Calculated properties

compound	symmetry	system	measured	theory	remark	result
NiO₆Sr₂Te	I4/m, no. 87	+0.5% [001] uniaxial strain	unstrained NiO6Sr2Te (monoclinic distorted perovskite, C2/m): density 6.15 g/cm³ (X-ray density, X-ray diffraction)	DFT-r2SCAN	not the ground state	cell parameter a 5.541 Å; c-axis lattice parameter 8.073 Å; theoretical density 6.131 g/cm^3; avg. NN distance rNN 2.071 Å; minimum first-shell coordination distance d_min of Sr 2.592 Å; first-shell Sr bond distance (max.) 2.772 Å
GaInN₄Sc₂	P3m1, no. 156	P3m1 ordering, 10% unlike pairs	-	PET-OMat-S (machine-learned potential)	-	enthalpy of formation -0.94 eV per atom
BrCs₄I₃	Im-3m, no. 229	at p = 6 GPa	-	DFT-PBEsol	-	calculated E_gap 3.68 eV
antifluorite potassium telluride	-	-	volume 45.15 Å³/atom (diffraction)	DFT-PBE	-	V/N 46.6 Å3/atom
GaAlSb2	P3m1	-	-	DFT (LDA)	-	enthalpy of formation -0.12 eV per atom
Al₄CuMn	I422, no. 97	-	-	SevenNet-0 (machine-learned potential)	-	wavenumber of the lowest-lying optical phonon at the Brillouin zone centre (negative if imaginary) 82.00 cm-1
Ga₃LaRh	I4mm, no. 107	-	-	PET-OMat-S (machine-learned potential)	-	wavenumber of the lowest-lying optical phonon at the Brillouin zone centre (negative if imaginary) 53.82 cm-1
VSe	P63/mmc	on the lattice of VP	-	DFT-PBE	-	D(E) averaged from about 0.2 eV below to about 0.2 eV above EF 0.707 states/eV per atom; isotropically averaged Drude plasma energy 4.805 eV; free-carrier plasma energy in the ab plane 4.411 eV; Drude plasma frequency for light polarized along c 5.508 eV; direction-averaged ρλ 9.360 10⁻¹⁶ Ω m²; ρλ perpendicular to the c-axis 11.16 10⁻¹⁶ Ω m²
trigonal tellurium	-	-	shear modulus 16 GPa (trigonal), Young's modulus 41.2 GPa (A8), C11 32.8 GPa (trigonal, adiabatic), C12 9 GPa (single crystal, 293 K, ultrasonic), C13 25.7 GPa (trigonal, single crystal, 298 K), C33 71 GPa (single crystal)	PBE+D3(BJ)	doubtful	G_Hill 23.92 GPa; E_Hill 58.85 GPa; elastic modulus C11 54.67 GPa; elastic modulus C12 12.07 GPa; elastic modulus C13 33.34 GPa; elastic modulus C33 87.14 GPa
C₆CrTa₅	Cmmm, no. 65	-	-	WC	-	net magnetization 0.15 μ_B/atom
alpha-quartz silica	-	-	SiO2 (P42/mnm): optical gap 8.75 eV (single crystal, 290 K, optical absorption threshold)	HSE03	-	calculated lowest direct bandgap 7.562 eV
tungsten disulfide (WS₂)	-	two-dimensional crystal	-	HSE06@PBE	-	calculated lowest direct bandgap 2.492 eV